SmPd2Al3 (P6/mmm, #191)
functional: vdW-DF-cx
volume: 18 Å³/atom
experimental value: volume 17.76 Å³/atom (diffraction)

K2AgVS4 (Fddd, #70)
functional: HSEsol
volume: 26 Å³/atom
experimental value: volume 26.18 Å³/atom (diffraction)